Computed values

Within HSE, Mg2CdZn2S5 (space group I-4m2) (+3% biaxial strain in the (001) plane) is found to have a calculated VBM–CBM gap of 3.2 eV.
Al5P2As3 (space group I-4m2) was studied in GFN1-xTB (tight binding), where its elastic modulus C44 equals 41.91 GPa, its Hill-averaged Poisson ratio equals 0.301, its empirically estimated Vickers hardness equals 4.765 GPa, its longitudinal wave speed cL in a polycrystal equals 5.839 km/s, its speed of sound (shear waves, polycrystal) equals 3.115 km/s and its Debye temperature ΘD from the average sound velocity equals 372.4 K.
monoclinic In₄Al₂NSb₂As₃ (space group Pm) was studied in PBEsol+D3(BJ) (remark: doubtful: it includes the strain energy of another functional's geometry), where its excess enthalpy over a mechanical mixture of Pm In₄Al₂NSb₅ and Pm In₄Al₂NAs₅ equals 16.61 meV atom⁻¹.
triclinic Bi₃AsO₄F₄ (space group P1) was studied in HSE06+D3(BJ), where its calculated VBM–CBM gap equals 4.6 eV.
tetragonal AuSn₂In (space group I4̄m2) was studied in HSE, where its calculated VBM–CBM gap equals 0.0 eV.
hexagonal GaB₂ (space group P6/mmm) was studied in rVV10 (remark: without LO-TO splitting), where its highest Γ-point phonon frequency equals 793 1/cm.
Within GGA-PBEsol, rhombohedral Ta₂CrMn₃ (space group R3̄m) is found to have a unit-cell parameter a of 4.831 Å, a lattice constant c of 11.53 Å, a density of 12.37 g/cm³, a mean nearest-neighbour (NN) spacing of 2.506 Å and an average distance from Mn to its 6 nearest neighbors of 2.402 Å.
tetragonal HgZn₄STe₄ (space group I4̄) was studied in PBE0-1/3, where its volume per atom equals 28 Å³ per atom.
Within r²SCAN, monoclinic hafnium oxide (under uniaxial strain of -1.2% in the [100] direction) is found to have a unit-cell parameter a of 5.032 Å, a b lattice parameter of 5.183 Å, a lattice constant c of 5.268 Å, a density of 10.30 g/cm³, a mean nearest-neighbour (NN) spacing of 2.063 Å and a smallest first-neighbour distance of oxygen of 2.031 Å. In the lab, HfO2 (P21/c) shows a = 5.117, b = 5.175, c = 5.291 Å (on the paper's own axes). In the lab, unstrained HfO2 (monoclinic, baddeleyite type, P21/c) shows a density of 10.108 g/cm³ (298 K, X-ray density).
orthorhombic Hf₂TiCN₂ (space group Imm2) was studied in WC (remark: doubtful: it includes the strain energy of another functional's geometry), where its formation energy per atom equals -1.6 eV atom⁻¹.
Within optB88-vdW, orthorhombic HfPd₅ (space group Cmmm) is found to have a DOS near EF (about ±0.2 eV) of 0.365 states/eV per atom.
tetragonal MgLaPd₂Ga (space group I4̄m2) was studied in MACE-MPA-0 (machine-learned potential) (remark: without LO-TO splitting), where its highest Γ-point phonon frequency equals 232 1/cm.